With HSE06 hybrid DFT, we obtain for Cd<sub>2</sub>Pb<sub>3</sub>S<sub>3</sub>Se<sub>2</sub> (space group Imm2) (lattice fixed to that of Cd<sub>2</sub>Hg<sub>3</sub>S<sub>3</sub>Se<sub>2</sub>) a calculated lowest direct band-gap energy E<sub>dir</sub> of 0.965 eV.
With DFT (PBEsol), we obtain for InPO4 (space group I41/amd) a calculated lowest direct band-gap energy E<sub>dir</sub> of 3.105 eV.
Calculations on ordered Ge<sub>0.375</sub>Si<sub>0.625</sub> (space group R3m) (uniaxially strained by -0.8% along [0001]) with DFT-LDA yield a calculated lowest direct band-gap energy E<sub>dir</sub> of 0.637 eV.
Calculations on ordered Ga<sub>0.2</sub>Al<sub>0.8</sub>N (space group I4/m) (ε = +1.5% along [001], all other strain components zero) with GW (G0W0@r2SCAN) yield a calculated lowest direct band-gap energy E<sub>dir</sub> of 5.461 eV.
Calculations on fluorite CdF2 (space group Fm-3m) (-2.25% uniaxial strain along [111], other dimensions held) with rev-vdW-DF2 yield a calculated lowest direct band-gap energy E<sub>dir</sub> of 3.356 eV. In experiments on unstrained CdF2 (Fm-3m), the smallest direct gap is 8.7 eV.
With HSE06 hybrid DFT, we obtain for ordered InP<sub>0.5</sub>As<sub>0.5</sub> (space group Pmc2<sub>1</sub>) a calculated lowest direct band-gap energy E<sub>dir</sub> of 0.900 eV.
With HSE06 hybrid DFT, we obtain for AgO<sub>4</sub>Re (space group I-4) a calculated lowest direct band-gap energy E<sub>dir</sub> of 4.308 eV.
Calculations on In3Al2As5 (space group I-4m2) with HSE06 hybrid DFT yield a calculated lowest direct band-gap energy E<sub>dir</sub> of 1.125 eV.
Calculations on Ca2La2Ag2SeS5 (space group Cm) with DD-r2SCANH+SOC yield a calculated lowest direct band-gap energy E<sub>dir</sub> of 2.140 eV.
With r2SCAN meta-GGA, we obtain for Cd3In2GaSb3S3 (space group Cm) (remark: doubtful: the gap is so narrow that the bands may be crossed or inverted) a calculated lowest direct band-gap energy E<sub>dir</sub> of 0.136 eV.
Calculations on S<sub>4</sub>TeZr (space group P2/m) with vdW-DF3-opt2 yield a calculated lowest direct band-gap energy E<sub>dir</sub> of 1.067 eV.
Calculations on CsLiTe (space group P4/nmm) with LC-ωPBE yield a calculated lowest direct band-gap energy E<sub>dir</sub> of 7.632 eV.
Calculations on InGaAl2N4 (space group P-42m) (at 5 GPa) with DFT (PBEsol) yield a calculated lowest direct band-gap energy E<sub>dir</sub> of 2.041 eV.
Calculations on Ag2InGaTe4 (space group I-4) with RS-DDH+SOC yield a calculated lowest direct band-gap energy E<sub>dir</sub> of 0.677 eV. Measurements on AgGa0.5In0.5Te2 (alloy, I-42d) find a band gap of 1.12 eV (film, 295 K, optical absorption edge).
With rSCAN, we obtain for AgBaP (space group P-6m2) (uniaxially strained by -4.5% along [0001]) a calculated lowest direct band-gap energy E<sub>dir</sub> of 0.942 eV.
With N12-SX, we obtain for Ag<sub>2</sub>PbSe<sub>2</sub> (space group P-3m1) a calculated lowest direct band-gap energy E<sub>dir</sub> of 1.043 eV.
Calculations on Li<sub>2</sub>O<sub>4</sub>PbRb<sub>2</sub> (space group C2/m) with optB88-vdW yield a calculated lowest direct band-gap energy E<sub>dir</sub> of 1.370 eV.
With evGW@r2SCAN, we obtain for SnGe4SiN8 (space group R3m) a calculated lowest direct band-gap energy E<sub>dir</sub> of 2.759 eV.
Calculations on ordered CuScSe0.5S0.5Te (space group C2) (on the lattice of Cu2Ga2SeSTe2) with HSE06 hybrid DFT yield a calculated lowest direct band-gap energy E<sub>dir</sub> of 1.800 eV.
With TASK, we obtain for GeSeSnTe (space group R3m) (0.5 GPa) a calculated lowest direct band-gap energy E<sub>dir</sub> of 0.875 eV.
With r2SCAN+D3(BJ)-ATM, we obtain for CaO<sub>6</sub>Zn<sub>5</sub> (space group C222) a calculated lowest direct band-gap energy E<sub>dir</sub> of 1.663 eV.
Calculations on orthorhombic tridymite (O<sub>2</sub>Si) (space group C222<sub>1</sub>) (ε<sub>biax</sub> = +0.5% in the (001) plane) with HSE06 hybrid DFT yield a calculated lowest direct band-gap energy E<sub>dir</sub> of 7.379 eV. In the lab, unstrained O2Si (P42/mnm) shows an optical gap of 8.75 eV (single crystal, 290 K, optical absorption threshold).
Calculations on Cu<sub>2</sub>O<sub>2</sub>Sr (space group I4<sub>1</sub>/amd) (ε<sub>biax</sub> = +1.5% in the (001) plane) with B3PW91 yield a calculated lowest direct band-gap energy E<sub>dir</sub> of 3.652 eV. When unstrained Cu2O2Sr (tetragonal, I41/amd) is measured, the band gap is 3.3 eV (direct).
With optB88-vdW, we obtain for Cl<sub>6</sub>CsGaInK (space group R3) a calculated lowest direct band-gap energy E<sub>dir</sub> of 1.957 eV.
Calculations on AuCs (space group Fm-3m) with HSE06 hybrid DFT yield a calculated lowest direct band-gap energy E<sub>dir</sub> of 2.645 eV.
Calculations on O<sub>7</sub>P<sub>2</sub>Sr<sub>2</sub> (space group C2/m) with AM05 yield a calculated lowest direct band-gap energy E<sub>dir</sub> of 5.274 eV.
With AM05+U, we obtain for BePb2Zn2Te5 (space group R3m) a calculated lowest direct band-gap energy E<sub>dir</sub> of 0.780 eV.
With r2SCAN+SOC, we obtain for ordered Hg<sub>0.2</sub>Zn<sub>0.8</sub>S (space group I-4) a calculated lowest direct band-gap energy E<sub>dir</sub> of 1.907 eV.
With HSE06 hybrid DFT, we obtain for MgInAlTe4 (space group I-4) (-2% uniaxial strain along [100]) a calculated lowest direct band-gap energy E<sub>dir</sub> of 2.311 eV.
Calculations on cubic Cl<sub>3</sub>CsYb (uniaxially strained by +0.8% along [110]) with HSE06 hybrid DFT yield a calculated lowest direct band-gap energy E<sub>dir</sub> of 3.157 eV.
With DFT (PBEsol), we obtain for ScIn5N6 (space group P3m1) a calculated lowest direct band-gap energy E<sub>dir</sub> of 0.294 eV.
Calculations on CsIrTe2 (space group P63/mmc) with DSH yield a calculated lowest direct band-gap energy E<sub>dir</sub> of 1.716 eV.